DFT results

crystal; space group; case; expt.; theory; result
rhombohedral CaPbF6 (calcium hexafluoroplumbate); R-3; -; -; r2SCAN meta-GGA; V/N 16.9 Å³ per atom
tetragonal MgIr4Al3; P4/mmm; -; -; GGA-PBEsol; ρ(300 K) for 8 nm × 8 nm wire 13.6 μΩ-cm
Sr3Co(CN)3; P63/m; -; -; r2SCAN meta-GGA; magnetization M 0.00 μB/atom
tetragonal LaCoIn5; P4/mmm; -; -; GGA-PBE; "density 7.62 g cm⁻³; formation energy with respect to competing phases 0 meV/atom; cohesive energy (E_coh) 3.26 eV per atom; DOS at the Fermi level 0.44 per eV per atom"
tetragonal CrSBr (chromium sulfide bromide); P42/mmc; transition: Curie; CrSBr (Pmmn): Curie temperature 146.5 K (monolayer, temperature-dependent SHG); r2SCAN fit to orders, Monte Carlo; T_C (energy-mapping method) 82 K
weissbergite (TlSbS2); P-1; -; smallest direct gap 1.69 eV (300 K, reflectivity), density 5.79 g/cm³ (weissbergite); HSE06+D3; "calculated minimum direct energy gap 1.71 eV; density 6.38 g cm⁻³; formation energy with respect to competing phases -23 meV/atom"
B11 TiAg; P4/nmm; -; -; r2SCAN meta-GGA; room-temperature resistivity 10.4 μΩ-cm
cubic Nb7Ru; Im-3m; -; -; GGA-PBEsol; "Allen–Dynes logarithmic average frequency 17.7 meV; London magnetic penetration depth of the defect-free crystal 36 nm; clean-limit coherence length 164 nm; superconducting gap anisotropy on the Fermi surface 38 %; electron–phonon coupling constant times mean square phonon energy 244 meV²"
monoclinic BeP2O4F4; C2; -; -; PBE0; "calculated minimum direct energy gap 8.83 eV; density 1.88 g cm⁻³"
triclinic ordered Cs0.5Rb0.5WO3F; P1; -; -; r2SCAN meta-GGA; V/N 16.1 Å³ per atom
monoclinic SrS2 (strontium disulfide); C2/c; -; -; r2SCAN, at 300 K with vibrations; r2SCAN volume at 300 K including vibrational effects 26.11 Å³ per atom
orthorhombic LiTi2O4; Imm2; -; -; GGA-PBEsol; calculated bandgap energy 0.00 eV
cubic PdCuBe2; Fm-3m; -; -; GGA-PBE; magnetization M 0.00 μB/atom
monoclinic CdP4 (cadmium tetraphosphide); P21/c; -; volume 20.67 Å³/atom (diffraction); r2SCAN+rVV10; V/N 20.4 Å³ per atom
NaSnTe2; R-3m; -; -; GGA-PBE; "density 5.20 g cm⁻³; formation energy with respect to competing phases 24 meV/atom; cohesive energy (E_coh) 2.76 eV per atom; DOS at the Fermi level 0.47 per eV per atom"
ferroelectric RbH2PO4; Fdd2; -; RbH2PO4 (I-42d): formation enthalpy -1569.7 kJ/mol (298 K); r2SCAN+rVV10; E_f -1.99 eV per atom